We ran AM05 on Zn2NCl (P3m1) (remark: doubtful: the gap is so narrow that the bands may be inverted) and found that its directionally averaged hole effective mass (harmonic mean) is 0.171 mₑ.

When NiTiCl6 (nickel titanium chloride) (R3) ((0001)-plane biaxial strain: -1.5%) is calculated with rev-vdW-DF2, the maximum local spin moment is 1.381 Bohr magnetons, the strain energy Es is 2.843 meV atom⁻¹ and the half-trace of the in-plane stress tensor (compression negative) is -1.058 GPa.

We ran GGA-PBEsol on ordered Si0.5Ge0.25Sn0.25 (P-4m2) (+1% (110) biaxial strain, out-of-plane dimension fixed) (remark: without LO-TO splitting) and found that its highest-frequency Γ mode without LO–TO splitting is 369 cm⁻¹.

When MoO2Se (P4/mmm) is calculated with PET-OMat-S (machine-learned potential), the Voigt–Reuss–Hill shear modulus is 71.89 GPa, the Hill-averaged Young's modulus is 179.9 GPa, the second-order elastic constant C11 is 396.7 GPa, the second-order elastic constant C12 is 36.04 GPa, the second-order elastic constant C13 is 21.74 GPa and the second-order elastic constant C33 is 196.1 GPa.

When AlAsS2Se2 (P-4) (under uniaxial strain of -1% in the [110] direction) is calculated with PBE+D3(BJ), the c lattice constant is 8.406 Å, the volumetric mass density is 3.451 g/cm^3, the average nearest-neighbor distance is 2.287 Å, the shortest Al–neighbor distance in the first coordination shell is 2.276 Å, the longest center-to-vertex distance in the Al coordination polyhedron is 2.416 Å and the mean transverse strain ε_trans is 0.487 %.

We ran MACE-MPA-0 (machine-learned potential) on Pb4ZnSnTe6 (P-3m1) (remark: doubtful: the cell is unstable against strain in DFT) and found that its second-order elastic constant C11 is 34.52 GPa, its second-order elastic constant C12 is 50.83 GPa, its second-order elastic constant C13 is 31.05 GPa, its second-order elastic constant C33 is 61.90 GPa and its second-order elastic constant C44 is 9.78 GPa.

Experimentally, Si0.5Ge0.5 (diamond-type random alloy, Fd-3m) has a highest zone-centre phonon of 490 cm⁻¹ (film, 300 K, Raman scattering). We ran MACE-MPA-0 (machine-learned potential) on ordered Si0.5Ge0.5 (Pm) (remark: without LO-TO splitting) and found that its highest-frequency Γ mode without LO–TO splitting is 402 cm⁻¹.

When MgSi2 (magnesium silicide) (R-3m) (under uniaxial strain of -0.8% in the [0001] direction) is calculated with GGA-PBEsol, the theoretical electronic band gap is 0.00 eV.

We ran MACE-MPA-0+D3(BJ) (machine-learned potential) on TiF2Br2 (Cmmm) and found that its lowest zone-center optical phonon frequency (negative if imaginary) is 49.48 cm⁻¹.

We ran PET-OMAD-S (machine-learned potential) on ZrMoN2 (zirconium molybdenum nitride) (P-3m1) and found that its Voigt–Reuss–Hill shear modulus is 183.5 GPa, its Hill-averaged Young's modulus is 452.3 GPa, its second-order elastic constant C11 is 455.4 GPa, its second-order elastic constant C12 is 134.7 GPa, its second-order elastic constant C13 is 192.0 GPa and its second-order elastic constant C33 is 639.5 GPa.

When Ir2ZnSi2 (iridium zinc silicide) (P-3m1) is calculated with GGA-PBE (remark: doubtful), the c lattice constant is 5.455 Å.

When HfZr2SiO8 (C222) is calculated with MACE-MPA-0+D3(BJ) (machine-learned potential), the mean atomic volume is 12.9 A^3/atom.